First-principles data

Compound  Space group  System  Theory  Remark  Result  experiment
3R-molybdenum disulfide  #160  -  LDA  -  hole mass (harmonic mean over directions) 0.660 m_e  MoS2 (2H, P63/mmc): hole mass 0.8 m_e (in the basal plane, 20 K, ARPES)
BaRu2SiP  #107  -1% strain applied along the [001] axis  CHGNet 0.3.0 (machine-learned potential)  -  volume 20.8 Å³ per atom  -
CoPd2Ni3GeSi5  #25  -  r2SCAN  -  density of states within about 0.4 eV of the Fermi level 0.283 states/eV per atom  -
Fe5Ge2  #12  spin polarization neglected  MS-PBEl  doubtful: it includes the strain energy of another functional's geometry  energy relative to the ferromagnetic start 409.1 meV per Fe atom  -
Y4Si5Ge  C2/m  -  LDA  -  density of states within about 0.2 eV of the Fermi level 0.285 states/eV per atom  -
BiNi2GaO6  #146  (11-20)-plane biaxial strain: -2.4%  HSEsol  doubtful: the cell isn't fully relaxed  volume 10.0 Å³ per atom  -
boron carbide (B13C2)  -  -  HSE06  -  elastic constant C33 472.9 GPa; elastic constant C44 63.33 GPa; Poisson's ratio (Hill average) 0.262; longitudinal speed of sound in a polycrystal 12.83 km/s; transverse speed of sound in a polycrystal 7.282 km/s; elastic Debye temperature 1239 K  -
Li2Ti7Nb6O30  P3  -4.5% uniaxial strain along [1-100]  HSE06  -  calculated band gap 4.04 eV  -
Rb3NbO4  #121  (100)-plane biaxial strain: +1.5%  SCAN+rVV10  -  electron effective mass 0.59 electron masses  -
CdI2-type FeBr2  P-3m1  spins parallel  rVV10  -  lattice constant a 3.747 Å; lattice constant c 6.175 Å; density 4.769 g/cm³; mean distance to the nearest neighbour 2.639 Å  FeBr2 (P-3m1): density 4.636 g/cm³ (298 K); FeBr2 (hexagonal, P-3m1): a = 3.74, c = 6.171 Å
In3AlN2As2  Cm  -  PET-MAD-S 1.6 (machine-learned potential)  -  formation energy -0.18 eV per atom  -
Na2AlBO4  #82  -  PBEsol  -  electron effective mass 0.46 electron masses  -